First-principles data

Q: What does r²SCAN-L give for orthorhombic Y4BS3 (Cmmm)?
A: The density of states within about 0.4 eV of the Fermi level is 0.280 states/eV per atom.

Task: estimate the optPBE-vdW result for the (010) surface of RhPtGe2 (Pmn21) (11.1 Å film).
Answer: computed band gap 0.00 eV

Q: What does HSE06+D3 give for a nanosheet of triclinic Sb2SeTe2 (P-1) (1L)?
A: The computed band gap is 1.01 eV.
When bulk Sb2SeTe2 (alloy, R-3m) is measured, the band gap is 0.38 eV (4.2 K, infrared transmission).

Task: estimate the DD-r²SCANH result for Ba2GeO4 (I4/mmm).
Answer: computed widest gap near the Fermi level 5.193 eV and computed gap between filled and empty levels 5.193 eV